C6Cl4S4 [P21/c], +2.4% uniaxial strain along [001]
functional: HSE06+D3(BJ)
computed minimum vertical band gap: 2.022 eV
directional harmonic mean hole mass ⟨1/m$_{h}$*⟩⁻¹: 2.574 mₑ
strain energy: -0.016 meV/atom
uniaxial stress (+ tensile, − compressive): 0.073 GPa

Mg2SnZnO4 [P2/m], at 8 GPa
functional: BLYP+D3
computed minimum vertical band gap: 1.339 eV

AsCl5 [P21/c], on the lattice of SbCl5
functional: LC-ωPBE
computed minimum vertical band gap: 8.155 eV

Yb$_{4}$Sb$_{2}$O [I4/mmm]
functional: LDA
computed VBM–CBM gap: 0.0 eV

AsCl$_{3}$ [R-3]
functional: evGW0@PBEsol
computed VBM–CBM gap: 6.8 eV

AlSc2InN4 [P2/m]
functional: PBEsol
ρ: 5.489 g/cm³
mean NN distance: 2.178 Å
cell parameter a: 5.351 Å
lattice parameter b: 3.158 Å
c lattice constant: 5.469 Å
β (conventional cell): 109.6 deg

CuOBr [Pna2$_{1}$]
functional: r²SCAN+D3(BJ)
cell volume per atom: 20 Å^3/atom

LaPdIn$_{2}$Si [I4mm], [001], [100] shear strain component = +5.4%
functional: MVS
electronic density of states near the Fermi level (within about 0.2 eV): 0.277 states/eV per atom

HfRu5Al4 [P4/mmm], at 5 GPa
functional: HSE06
computed VBM–CBM gap: 0.0 eV

Ta7Ir [Im-3m]
functional: PBEsol
B$_{0}$: 229 GPa

AgSbTe2 [Amm2]
functional: OFR2
computed VBM–CBM gap: 0.0 eV
experiment: AgSbTe2 (alloy, Fm-3m): band gap 0.3 eV (optical reflectance)

Cs$_{2}$CoSeSF [Cm], -1% uniaxial strain parallel to [11-20]
functional: r²SCAN
cell volume per atom: 23 Å^3/atom

ilmenite-type CaSnO$_{3}$, -1.5% biaxial strain parallel to (0001)
functional: HSE06
computed VBM–CBM gap: 5.0 eV
experiment: unstrained CaSnO3 (R-3): band gap 4.4 eV (powder, optical absorption)

cubic Laves phase UAl$_{2}$, +3% axial strain along [001] at fixed cross-section
functional: HSE06
computed VBM–CBM gap: 0.0 eV
experiment: unstrained UAl2 (Fd-3m): band gap 0 eV (a metal, no gap)

HfCrPt$_{6}$ [P4/mmm]
functional: WC
electronic density of states near the Fermi level (within about 0.2 eV): 0.975 states/eV per atom
spin polarisation of the electronic states near the Fermi level: 55.35 %
maximum local spin moment: 2.919 Bohr magnetons

V$_{3}$HfSSe$_{7}$ [Cm]
functional: PBEsol+DMFT
largest lasting magnetic moment of any d shell in the paramagnetic regime: 0.936 Bohr magnetons
largest equal-time local magnetic moment of any d shell: 1.980 Bohr magnetons
mass enhancement factor: 1.798